With EAM (force field), we obtain for Mg1 Pt8 [#139] a bulk modulus of 240 GPa.

Calculations on ilmenite CdSnO₃ [#148] with r2SCAN yield a bulk modulus of 153 GPa. As measured, CdSnO3 (phase not stated) has a bulk modulus of 185 GPa.

With HSE06+D3(BJ), we obtain for Bi1 Cl2 Sb1 Se2 [#6] a bulk modulus of 24 GPa.

With MACE-MPA-0 (machine-learned potential), we obtain for Ni1 Pd5 [#155] a bulk modulus of 149 GPa.

With SevenNet-l3i5 (machine-learned potential), we obtain for Hg3 Te5 Zn2 [#5] a bulk modulus of 38 GPa.

Calculations on Au6 Ba2 Pd1 Si1 [#166] with SevenNet-l3i5 (machine-learned potential) yield a bulk modulus of 68 GPa.

With BEEF-vdW, we obtain for Cs1 Pd1 Rb1 Se2 [#12] a bulk modulus of 24 GPa.

With SevenNet-0 (machine-learned potential), we obtain for Au1 Cu1 Ni3 Zr1 [#160] a bulk modulus of 169 GPa.

Calculations on Pb5 S2 Se3 [#71] with PBEsol yield a bulk modulus of 56 GPa.

Calculations on Bi1 Hf1 Ti1 [#62] with PET-OMAD-S (machine-learned potential) yield a bulk modulus of 110 GPa.

Calculations on B1 LaTe with r2SCAN yield a bulk modulus of 58 GPa. Experiment gives it a bulk modulus of 55 GPa.

Calculations on Ni1 Pd3 Pt1 Zr1 [#160] with r2SCAN yield a bulk modulus of 199 GPa.

With MACE-MPA-0 (machine-learned potential), we obtain for Al3 Co3 Cu2 Ta1 [#38] a bulk modulus of 144 GPa.

Calculations on Hf4 Pd1 Rh1 [#65] with PBEsol yield a bulk modulus of 155 GPa.

Calculations on B2 Sc2 Ta1 [#15] with PBEsol yield a bulk modulus of 106 GPa.

Calculations on Al1 Co2 Mg1 [#139] with r2SCAN yield a bulk modulus of 152 GPa.